At the r²SCAN+D3(BJ)+SOC level, Heusler HfPd2Sn (Fm-3m) (-1.6% biaxial strain in the (001) plane) shows a density of states within about 0.2 eV of the Fermi level of 0.369 states/eV per atom, a mean Fermi velocity of 5.428 10⁵ m/s, an energy relative to the unstrained cell of -0.924 meV/atom and a mean in-plane stress, positive in tension of 0.447 GPa. Measurements on SiP (Cmc21) find a volume of 20.64 Å³/atom (293 K, diffraction). At the rev-vdW-DF2 level, SiP (R3m) shows a volume of 20 Å³ per atom.